{"formula": "Ti3Ru2Al3", "sg": "Pmm2", "xc": "revTPSS", "density of electronic states g(E) within roughly 0.2 eV on either side of the Fermi level [states/eV per atom]": 0.763, "spin polarization near the Fermi level [%]": -2.92, "largest atomic spin magnetic moment [μB]": 0.295}
{"formula": "Mo2N", "sg": "I41/amd", "case": "-0.75% uniaxial strain along [100]", "xc": "rev-vdW-DF2", "density of electronic states g(E) within roughly 0.2 eV on either side of the Fermi level [states/eV per atom]": 0.667}
{"formula": "AuCu3-type YSn3", "sg": "Pm-3m", "xc": "GGA-PBE", "remark": "doubtful", "density of electronic states g(E) within roughly 0.2 eV on either side of the Fermi level [states/eV per atom]": 0.510, "average electron speed at the Fermi level [10⁵ m/s]": 6.882}
{"formula": "CoGe3Hf3Pd2", "sg": "Amm2", "case": "+2.25% shear, axes [010] and [100]", "xc": "r2SCAN meta-GGA", "density of electronic states g(E) within roughly 0.2 eV on either side of the Fermi level [states/eV per atom]": 0.553}
{"formula": "Al2Ru", "sg": "I4/mcm", "case": "at 9 GPa", "xc": "rev-vdW-DF2", "density of electronic states g(E) within roughly 0.2 eV on either side of the Fermi level [states/eV per atom]": 0.374}
{"formula": "Ge4PbV3", "sg": "Amm2", "xc": "GGA-PBE", "density of electronic states g(E) within roughly 0.2 eV on either side of the Fermi level [states/eV per atom]": 0.791, "spin polarization near the Fermi level [%]": 16.18, "largest atomic spin magnetic moment [μB]": 1.296}
{"formula": "NbSeTe", "sg": "P-6m2", "case": "+0.75% shear, axes [11-20] and [0001]", "xc": "rev-vdW-DF2", "density of electronic states g(E) within roughly 0.2 eV on either side of the Fermi level [states/eV per atom]": 1.097, "E(ε) − E(0) [meV atom⁻¹]": 0.031, "shear component of the stress tensor [GPa]": 0.060}
{"formula": "PPtSiZr", "sg": "P4/nmm", "xc": "DFT-LDA", "density of electronic states g(E) within roughly 0.2 eV on either side of the Fermi level [states/eV per atom]": 0.428}
{"formula": "CdSnS2", "sg": "P4/mmm", "xc": "GGA-PBEsol", "density of electronic states g(E) within roughly 0.2 eV on either side of the Fermi level [states/eV per atom]": 0.188}
{"formula": "Fe3Sn", "sg": "P63/mmc", "xc": "optB86b-vdW", "density of electronic states g(E) within roughly 0.2 eV on either side of the Fermi level [states/eV per atom]": 0.645, "spin polarization near the Fermi level [%]": -13.13, "largest atomic spin magnetic moment [μB]": 2.193, "measured": "ordered moment 2.27 μB (single crystal, for Fe, 2 K, SQUID saturation magnetisation per Fe)"}
{"formula": "Ga2Nb3", "sg": "P4/mbm", "xc": "PW91", "density of electronic states g(E) within roughly 0.2 eV on either side of the Fermi level [states/eV per atom]": 0.405}
{"formula": "FePdPt2", "sg": "P4/mmm", "xc": "LDA (VWN)", "remark": "not the ground state", "density of electronic states g(E) within roughly 0.2 eV on either side of the Fermi level [states/eV per atom]": 1.246, "average electron speed at the Fermi level [10⁵ m/s]": 2.676, "spin polarization near the Fermi level [%]": -44.18, "largest atomic spin magnetic moment [μB]": 3.146}